Calculated properties

1. ilmenite-type MgSnO3 in R-3: r2SCAN hole mass in the heaviest direction 3.31 mₑ, holes' distance to the next band at their edge 0.17 eV, electrons' least distance to the next band, among the states near their edge 3.20 eV, holes' least distance to the next band, among the states near their edge 0.00 eV, distance from the electrons' edge to the other spin's 0.00 eV, distance from the holes' edge to the other spin's 0.00 eV
2. hexagonal La$_{2}$RhPtP$_{2}$ in No. 187: r2SCAN volume 21.1 Å³ per atom
3. orthorhombic ordered SnI$_{1.5}$Br$_{0.5}$ in No. 31: r2SCAN+rVV10 net moment 0.00 μB per atom
4. hexagonal NaSnP in No. 186: r2SCAN (remark: without LO-TO splitting) top optical phonon 325 cm⁻¹
5. K2Nb2O5 in P4/mmm: r2SCAN density 4.49 g/cm³, energy above competing phases 109 meV/atom, cohesive energy 5.67 eV/atom, states at Fermi level 0.28 per eV per atom
6. CaBeSi in P63/mmc: r2SCAN net moment 0.00 μB per atom
7. Hf5Al3 in I4/mcm: PBEsol volume 19.4 Å³ per atom
8. triclinic Er$_{4}$Hf$_{3}$O$_{12}$ in No. 2: r2SCAN density 9.53 g/cm³, energy above competing phases -32 meV/atom
9. tetragonal Li$_{5}$Hg$_{3}$ in No. 123: r2SCAN+rVV10 energy of formation -0.33 eV per atom
10. triclinic TaNbO$_{3}$Cl$_{4}$ in No. 1: r2SCAN+D4 lowest optical vibration 44 cm⁻¹, highest vibration at Γ, with the longitudinal shift 939 cm⁻¹, total width of the hyperbolic ranges 673 cm⁻¹, lowest polar vibration 44 cm⁻¹
11. NbN in Pm-3m: r2SCAN volume 12.7 Å³ per atom [observed: NbN (Fm-3m): volume 10.50 Å³/atom (diffraction)]
12. hexagonal RaAgAu in No. 194: linear response in PBEsol electron-phonon coupling λ 0.23